First-principles data

| formula | symmetry | system | method | remark | result | lab value |
|---|---|---|---|---|---|---|
| PdClF | I41 | - | r2SCAN+rVV10 | - | net magnetic moment μ 0.0 μ_B/atom | - |
| Cu2AlCrO4 | P-3m1 | - | r2SCAN+U | - | average volume per atom 10 Å³/atom | - |
| Li3Ge2Si4N9 | Cm | - | r2SCAN | - | modulus of rigidity 115 GPa; Young's modulus (Y) 277 GPa | - |
| AgGe<sub>3</sub>Sr | I4mm, tetragonal | - | r2SCAN | - | net magnetic moment μ 0.0 μ_B/atom | - |
| F<sub>6</sub>InRb<sub>2</sub>Sc | Fm-3m, cubic | - | r2SCAN | - | net magnetic moment μ 0.0 μ_B/atom | - |
| MnHg4 | C2/m | - | r2SCAN | - | average volume per atom 23 Å³/atom | - |
| LaSi<sub>2</sub>Ti<sub>2</sub> | I4/mmm, tetragonal | - | PBE | - | maximum on-site magnetic moment 0.29 μB; saturation magnetisation μ_0M_s 0.10 T; modulus of the electron spin polarization P(E<sub>F</sub>) 13 %; magnetic energy difference ΔE = E<sub>other</sub> − E<sub>FM</sub> (lowest-energy other order) 0.0 meV per magnetic atom | - |
| MgN<sub>2</sub>W | P6<sub>3</sub>/mmc, hexagonal | - | r2SCAN | - | D<sub>calc</sub> 10.13 g/cm3; cohesive energy E<sub>c</sub> 5.89 eV per atom | - |
| AlF<sub>6</sub>Tl | P-31c, trigonal | - | PBE0 | - | formation energy from the elements -2.8 eV per atom | - |
| Li11Bi2I5 | R3m | - | r2SCAN | - | net magnetic moment μ 0.0 μ_B/atom | - |
| BiClO<sub>2</sub>Sr | P2<sub>1</sub>/m, monoclinic | - | G0W0 with spin-orbit coupling | - | theoretical E<sub>gap</sub> 5.2 eV | BiClO2Sr (Cmcm): band gap 3.5 eV (powder) |
| CaF<sub>6</sub>U | P4<sub>2</sub>/m, tetragonal | - | r2SCAN+U | - | D<sub>calc</sub> 5.67 g/cm3 | - |
| S2O3Br3Cl | P-1 | - | r2SCAN+D4 | - | formation energy from the elements -0.6 eV per atom | - |
| CaCl<sub>6</sub>V<sub>2</sub> | P-31m, trigonal | - | r2SCAN+U | - | D<sub>calc</sub> 2.78 g/cm3 | - |
| WFeP | Pnma | - | r2SCAN | - | D<sub>calc</sub> 12.61 g/cm3; energy relative to competing phases 25 meV atom⁻¹; cohesive energy E<sub>c</sub> 5.62 eV per atom; DOS(E<sub>F</sub>) 0.59 per eV per atom | - |
| Li2SrGeS4 | I-42m | - | PBE | - | bulk modulus B 41 GPa | - |
| CsFeTiO4 | Pmma | - | r2SCAN | - | formation energy from the elements -2.4 eV per atom | - |
| MnO<sub>2</sub>Sr | P6<sub>3</sub>mc, hexagonal | - | r2SCAN+U | - | average volume per atom 16 Å³/atom | - |
| monoclinic HfO<sub>2</sub> | P2<sub>1</sub>/c, monoclinic | - | PBE | - | D<sub>calc</sub> 9.85 g/cm3; energy relative to competing phases -350 meV atom⁻¹; cohesive energy E<sub>c</sub> 7.68 eV per atom | density 10.108 g/cm³ (monoclinic, baddeleyite type, 298 K, X-ray density), cohesive energy 7.81 eV per atom (monoclinic, atomization enthalpy at 298 K, thermochemical cycle) |
| GeO<sub>6</sub>Te<sub>2</sub> | P2<sub>1</sub>/c, monoclinic | - | PBE | - | D<sub>calc</sub> 4.92 g/cm3; energy relative to competing phases -11 meV atom⁻¹; cohesive energy E<sub>c</sub> 4.23 eV per atom | - |
| AgEuPt<sub>4</sub> | F-43m, cubic | - | r2SCAN | the magnetic order is undecided | maximum on-site magnetic moment 6.64 μB; saturation magnetisation μ_0M_s 0.73 T; modulus of the electron spin polarization P(E<sub>F</sub>) 40 %; magnetic energy difference ΔE = E<sub>other</sub> − E<sub>FM</sub> (lowest-energy other order) 1 meV per magnetic atom | - |
| Fe<sub>2</sub>O<sub>3</sub> | Imma, orthorhombic | transition: Curie | r2SCAN+U fit to orders | - | mean-field T<sub>C</sub> from exchange constants fitted to the energies of magnetic configurations 1153 K; Weiss constant from a fit to ordered spin states -1192 K; width of the magnon spectrum from mapping the energies of magnetic orders onto a spin model 161 meV; spin stiffness D (fit to magnetic orderings) 865 meV Å² | Fe2O3 (hematite, R-3c): Curie-Weiss temperature -2000 K |
| Ti3O2F5 | Immm | - | r2SCAN | - | formation energy from the elements -3.4 eV per atom | - |
| BeClH | Cmc2<sub>1</sub>, orthorhombic | - | r2SCAN+rVV10 | - | average volume per atom 14 Å³/atom | - |
| K2Be5H12 | P1 | no spin | r2SCAN | - | average volume per atom 11 Å³/atom | - |
| As<sub>3</sub>Mn<sub>4</sub>Na | P4/mmm, tetragonal | - | r2SCAN | - | D<sub>calc</sub> 4.68 g/cm3; cohesive energy E<sub>c</sub> 3.31 eV per atom | - |
| CdO<sub>4</sub>Rb<sub>6</sub> | P6<sub>3</sub>mc, hexagonal | - | r2SCAN+rVV10 | - | formation energy from the elements -1.2 eV per atom | - |
| Ge<sub>2</sub>Pt<sub>4</sub>Rb | R-3m, rhombohedral | - | r2SCAN | - | formation energy from the elements -0.4 eV per atom | - |
| BeS<sub>2</sub>Zn | I-42d, tetragonal | gap: HSE06, wavelength: 589, thickness: 500 | r2SCAN with independent particles and HSE06's gap | - | ε<sub>∞</sub> (IPA) 5.15 | - |
| Cl<sub>3</sub>GeK | R-3, rhombohedral | - | HSE06 | - | theoretical E<sub>gap</sub> 4.6 eV | - |
| Mn4SnSb3 | P63/mmc | - | r2SCAN | - | maximum on-site magnetic moment 3.89 μB; saturation magnetisation μ_0M_s 0.98 T; modulus of the electron spin polarization P(E<sub>F</sub>) 14 %; magnetic energy difference ΔE = E<sub>other</sub> − E<sub>FM</sub> (lowest-energy other order) 86 meV per magnetic atom | - |
| BaS<sub>6</sub>Th | Pm-3, cubic | - | r2SCAN, from the elastic constants | - | polycrystalline longitudinal sound velocity 4.86 km/s; polycrystalline shear wave velocity v<sub>s</sub> 2.91 km/s; Θ<sub>D</sub> (elastic) 340 K | - |